Computed values

In the lab, O2Sn (P42/mnm) shows a band gap of 3.6 eV (bulk). Calculations on anatase-type O₂Sn with HSE06 yield a computed band gap of 2.86 eV.
With WC, we obtain for Al4Sb3P in P-43m (+2% uniaxial strain along [111]) a computed band gap of 0.74 eV.
Experimentally, GaN (P63mc) has a band gap of 3.42 eV (direct). Calculations on GaN in No. 187 with GW (G0W0 from PBE) yield a computed band gap of 2.23 eV.
Measurements on ZnS (sphalerite, F-43m) find a band gap of 3.6 eV (at Γ). With LDA, we obtain for 15R-ZnS in R3m a computed band gap of 2.03 eV.
Calculations on NbSTe in P-6m2 (P-6m2 order with 30% unlike pairs) with rev-vdW-DF2 yield a computed band gap of 0.00 eV.
With PW91, we obtain for AgMgAuSn in F-43m a computed band gap of 0.00 eV.
Experiment gives O4PSc (I41/amd) a band gap of 7.2 eV. Calculations on O₄PSc in No. 82 with PBE0 yield a computed band gap of 7.49 eV.
Experiment gives unstrained CdPSe3 (rhombohedral, R-3) a band gap of 2.28 eV. Calculations on CdPSe₃ in No. 148 (-2% equibiaxial strain in (0001)) with r²SCAN+D3(BJ) yield a computed band gap of 1.87 eV.